First-principles data

Experiment gives YInO3 (P63cm) a volume of 13.86 Å³/atom (diffraction). RPBE predicts that hexagonal yttrium indium oxide in P6₃cm has a cell volume per atom of 15 Å³/atom. BEEF-vdW predicts that geikielite (MgTiO3) in R-3 has a c33 of 251 GPa, a c44 of 74.4 GPa and a c66 of 93.3 GPa. HSEsol predicts that double perovskite strontium aluminum niobate has a formation energy per atom of -3.2 eV/atom. revPBE+D3 gives TbB4 in P4/mbm an isotropic modulus of rigidity of 155 GPa, a polycrystalline elastic modulus E of 365 GPa, a polycrystalline Poisson's ratio ν of 0.176, a c11 of 468 GPa, a c12 of 79.4 GPa and a c13 of 35.4 GPa. DFT-r2SCAN predicts that Na₃Sn₂ClF₆ in R3̄c has a formation energy per atom of -2.6 eV/atom. In experiments on MgS (Fm-3m), a = 5.2 Å (298 K, X-ray powder diffraction). rev-vdW-DF2 predicts that niningerite (magnesium sulfide) has an a of 5.208 Å. rVV10 predicts that PbVO₂(SeO₃)F in Pbca has a formation energy per atom of -1.8 eV/atom. DFT-HSE06 predicts that rock-salt lanthanum monosulfide in Fm3̄m has an ωTO(Γ) of 264 cm⁻¹. optB88-vdW predicts that chalcopyrite manganese germanium diphosphide (remark: in its own antiferromagnetic order) has a magnetic moment per atom of 0.0 μ_B/atom. Experiment gives PbS (Fm-3m) a formation enthalpy of -100 kJ/mol, or -0.518 eV/atom (298 K). vdW-DF2 predicts that galena (lead sulfide) has a formation energy per atom of -0.7 eV/atom. Measurements on GaTe (C2/m) find a formation enthalpy of -78 kJ/mol (298 K, calorimetry). r²SCAN+D3 predicts that monoclinic GaTe in C2/m has a formation energy per atom of -0.4 eV/atom. Experiment gives BiTeI (P-3m1) a band gap of 0.38 eV. G0W0@r²SCAN gives BiTeI (bismuth telluroiodide) in P3m1 (on the r2SCAN+rVV10 structure) a computed Eg^dir of 1.89 eV. Experimentally, Pd3Pb (Pm-3m) has a formation enthalpy of -118 kJ/mol, or -0.307 eV per atom (give or take 0.032, by direct synthesis calorimetry). BLYP predicts that Pd₃Pb in Pm3̄m has a formation energy per atom of -0.2 eV/atom. Measurements on Ru2MnGe (Fm-3m) find a = 5.985 Å (powder). MS2 predicts that Ru2MnGe in Fm-3m has an a of 5.936 Å. In experiments on Zr2InC (P63/mmc), a = 3.34, c = 14.91 Å (MAX phase). rev-vdW-DF2 gives Zr₂InC MAX phase in P6₃/mmc an a of 3.350 Å and a c lattice constant of 15.000 Å. Experiment gives Rb2TeBr6 (Fm-3m) an optical gap of 2.0 eV (300 K, diffuse reflectance). AM05 predicts that vacancy-ordered double perovskite Rb2TeBr6 in Fm-3m has a computed energy gap of 2.1 eV.